Calculated properties

According to HSE06, MgPt3 (Cmmm, #65) has an E_f of -0.63 eV atom⁻¹. As measured, MgPt3 (Pm-3m) has a formation enthalpy of -178 kJ/mol (powder, 298 K, solution calorimetry in tin).
At the LDA level, NbTi3CN3 (R3m, #160) (remark: doubtful: it includes the strain energy of another functional's geometry) shows an E_f of -1.75 eV atom⁻¹.
According to PBEsol, α-tin monosulfide (-2.4% biaxial strain in the (010) plane) (remark: doubtful: it relaxed to a cell whose proportions differ from the given one's by over 8%) has an elastic strain energy of 6.470 meV/atom and a half-trace of the in-plane stress tensor (compression negative) of -1.799 GPa.
At the HSE06 level, Ga2Te5 (I4/m) (-2.4% uniaxial strain along [001]) shows a calculated minimum direct energy gap of 1.746 eV. Measurements on Ga2Te5 (I4/m) find a smallest direct gap of 1.36 eV (film, optical absorption corrected for scattering).
According to r²SCAN, Sc3GaN4 (C2/m, #12) has a calculated electronic band gap of 0.97 eV.
According to PET-OMAD-S (machine-learned potential), Ga3BNSb3 (Amm2, #38) (on the lattice of Ga3BNAs3) (remark: without LO-TO splitting) has a maximum zone-center phonon frequency (no LO-TO splitting) of 738 cm-1.
At the PBEsol level, PdBaTe (F-43m, #216) shows a harmonic mean of the directional hole effective masses of 0.184 m_e.
At the HSE06 level, ScHfZnIn (P4mm) shows a calculated electronic band gap of 0.00 eV.
At the HSE06+D3 level, Cu2TeBr6 (R-3, #148) shows a cell volume per atom of 30.1 Å³ per atom.
At the TPSS level, AlTi2N MAX phase shows an electronic density of states near the Fermi level (within about 0.2 eV) of 0.465 states/eV per atom.
At the rVV10 level, AsSBr (P-1, #2) shows a cell volume per atom of 25.9 Å³ per atom.
According to PBEsol, MgAs2 (Pna2_1, #33) has an E_f of -0.24 eV atom⁻¹.
According to PBEsol, SnAs (P63/mmc) has a ρ_calc of 6.769 g/cm3, an average distance from each atom to its closest neighbor of 2.879 Å, a unit cell dimension a of 3.956 Å, a lattice parameter c of 7.010 Å and a mean bond length between the Sn site and its 6 nearest neighbours of 2.879 Å.
At the HSE06 level, CuAu-I-type MnIr (+1.8% shear strain between [110] and [001]) shows a calculated electronic band gap of 0.00 eV.
At the PET-MAD-S 1.6 (machine-learned potential) level, SnPdRh2 (I4/mmm, #139) (remark: without LO-TO splitting) shows a maximum zone-center phonon frequency (no LO-TO splitting) of 223 cm-1.
At the PET-OMat-S (machine-learned potential) level, half-Heusler CoMnTe (+3% uniaxial strain along [111], other dimensions held) shows an elastic strain energy of 7.793 meV/atom and an applied uniaxial stress (σ > 0 for tension) of 4.836 GPa.